trigonal LaYb<sub>3</sub>H<sub>9</sub> in P3m1 was studied in r2SCAN (remark: the magnetic order is undecided), where its maximum magnetic moment on an individual atom equals 0.24 μ_B, its net magnetization equals 0.05 T, its magnitude of the spin polarization at the Fermi level equals 72 % and its ferromagnetic stabilization energy relative to the lowest competing magnetic order equals 0.0 meV per magnetic atom.
hexagonal Re<sub>4</sub>TcC<sub>3</sub> in P-6m2 was studied in PBEsol, where its mean atomic volume equals 10.9 Å^3/atom.
Within PBEsol, orthorhombic VS in Pmmn is found to have a mass density of 5.20 g/cm³, an E<sub>hull</sub> (compound itself excluded from the hull) of 271 meV atom⁻¹ and a DOS at the Fermi level of 1.13 per eV per atom. Experimentally, VS (phase not stated) has a density of 4.89 g/cm³ (specific gravity).
In2VO4(AsO4) in Pmma was studied in r2SCAN, where its mean atomic volume equals 13.3 Å^3/atom.
Within r2SCAN+rVV10, cubic NaBiSe<sub>2</sub> in Fd-3m is found to have a mass density of 6.15 g/cm³, an E<sub>hull</sub> (compound itself excluded from the hull) of -76 meV atom⁻¹ and a cohesive energy of 3.13 eV per atom. When NaBiSe2 (NaCl type, disordered cations, Fm-3m) is measured, the density is 6.4 g/cm³ (powder, pycnometer).
Within r2SCAN, hexagonal VN in P6<sub>3</sub>/mmc is found to have a mean atomic volume of 8.4 Å^3/atom. In experiments on VN (Fm-3m), the volume is 8.82 Å³/atom (293 K, diffraction).
The (211) surface of epsilon-Cu3Sn in Pmmn was studied in r2SCAN, where its work function φ equals 4.61 eV.
Within r2SCAN, cubic SrSnO<sub>3</sub> (211) is found to have a surface energy per unit area of 1.47 J m-2.